BaAg₂GeS₄ [I4̄2m, #121] by HSE06, of the electrons alone, at long wavelengths -> birefringence 0.182, refractive index 2.350
Be3Si9B36C [R3m] by r2SCAN, of the electrons alone, at long wavelengths -> birefringence 0.141, refractive index 2.957
Ca₂Ni₃O₈ [C2/m, #12] by r2SCAN, of the electrons alone, at long wavelengths -> birefringence 0.725, refractive index 2.672
orthorhombic Ba₂SiO₄ [Pnma, #62] by r2SCANh, of the electrons alone, at long wavelengths -> birefringence 0.028, refractive index 1.802; vs experimental value: refractive index = 1.83 (at 589 nm, greatest principal value, immersion)
hexagonal InGaO3 [P63/mmc] by r2SCANh, of the electrons alone, at long wavelengths -> birefringence 0.026, refractive index 1.968
Dy2Te4O11 [C2/c] by HSE06, of the electrons alone, at long wavelengths -> birefringence 0.271, refractive index 2.023
Ca2SnO4 [Pbam] by r2SCANh, of the electrons alone, at long wavelengths -> birefringence 0.056, refractive index 1.874
CsErSiS₄ [P2₁2₁2₁, #19] by HSEsol, of the electrons alone, at long wavelengths -> birefringence 0.195, refractive index 2.062
Ca₂Zr₃O₈ [C2/m, #12] by r2SCAN, of the electrons alone, at long wavelengths -> birefringence 0.212, refractive index 1.931
Cd₄TeS₃ [Pmn2₁, #31] by HSEsol, of the electrons alone, at long wavelengths -> birefringence 0.032, refractive index 2.398
Ga₂AlN₃ [Cmc2₁, #36] by r2SCANh, of the electrons alone, at long wavelengths -> birefringence 0.032, refractive index 2.182
LiTa₃O₈ [P2₁/c, #14] by HSE06, of the electrons alone, at long wavelengths -> birefringence 0.065, refractive index 2.092
KTbO2 [R-3m] by r2SCANh, of the electrons alone, at long wavelengths -> birefringence 0.139, refractive index 1.810
BiGa₂S₄ [P4/nnc, #126] by r2SCAN, of the electrons alone, at long wavelengths -> birefringence 0.035, refractive index 2.518
Ca₃Zn₃Te₂O₁₂ [Ia3̄d, #230] by r2SCANh, of the electrons alone, at long wavelengths -> birefringence 0.000, refractive index 1.856
Cu2Ga2Te3Se [C2] by HSEsol, of the electrons alone, at long wavelengths -> birefringence 0.037, refractive index 3.053